Task: estimate the DFT-PBEsol result for hexagonal CeIr₃B₂ [P6/mmm] (keeping the LuIr₃B₂ lattice).
Answer: near-E_F spin polarization 38.66 % and largest atomic spin magnetic moment 0.413 μ_B

Q: What does RPBE give for M-type yttrium tantalate (remark: doubtful: it includes the strain energy of another functional's geometry)?
A: The energy relative to the P4̄m2 phase is -234.1 meV/atom.

Task: estimate the PET-OMAD-S (machine-learned potential) result for trigonal TaNbN₂ [P3̄m1] ((0001) plane strained biaxially by +1.2%).
Answer: energy relative to the unstrained structure 5.317 meV/atom and avg. in-plane stress (+ = tension) 6.629 GPa

Q: What does DFT-PBE give for rhombohedral InGa₃O₆ [R3] ((0001) plane strained biaxially by +1.2%)?
A: The calculated lowest direct band-gap energy E_dir is 2.180 eV.
When In0.5Ga1.5O3 (alloy, monoclinic beta-Ga2O3 type (dominant), C2/m) is measured, the band gap is 4.55 eV (film).

Task: estimate the DFT-PBEsol result for InGaPAs [Cm] (+1.5% uniaxial strain along [010], other dimensions held).
Answer: energy relative to the unstrained structure 1.886 meV/atom and longitudinal stress in uniaxial tension (+) or compression (−) 1.758 GPa

Task: estimate the SevenNet-0 (machine-learned potential) result for Cu2GaInO4 [P-3m1].
Answer: bulk modulus B_0 138 GPa

Task: estimate the DFT-PBE result for monoclinic NaCrO₂ (sodium chromite) [C2/m] (P = 4.5 GPa).
Answer: cell volume per atom 10 Å³/atom

Task: estimate the PW91 result for a freestanding sheet of AlP (aluminium phosphide) (remark: without LO-TO splitting).
Answer: maximum zone-center phonon frequency (no LO-TO splitting) 526 cm⁻¹

Q: What does PET-MAD-S 1.6 (machine-learned potential) give for hexagonal W₃Mo₂N₅ [P6̄m2] (uniaxial strain ε = +1.6% along [112̄0])?
A: The energy relative to the unstrained structure is 2.804 meV/atom and the longitudinal stress in uniaxial tension (+) or compression (−) is 5.597 GPa.

Task: estimate the DFT (LDA) result for orthorhombic GeSi₅C₂ [Pmm2] ((001) plane strained biaxially by +1%).
Answer: D(E) averaged from about 0.2 eV below to about 0.2 eV above E_F 0.063 states/eV per atom

Task: estimate the vdW-DF-cx result for sphalerite-type cadmium selenide.
Answer: polycrystalline shear modulus in the Voigt-Reuss-Hill approximation 13.94 GPa, E_Hill 38.77 GPa and elastic stiffness coefficient c44 21.82 GPa
Experiment gives CdSe (F-43m) a Young's modulus of 53 GPa (film, on GaSb (211)B substrate, nanoindentation). Experiment gives CdSe (P63mc) a shear modulus of 15.3 GPa.

Q: What does rVV10 give for monoclinic HfTaSi₂O₈ [C2/m] ((100) plane strained biaxially by -2.25%) (remark: doubtful)?
A: The D(E) averaged from about 0.4 eV below to about 0.4 eV above E_F is 0.079 states/eV per atom.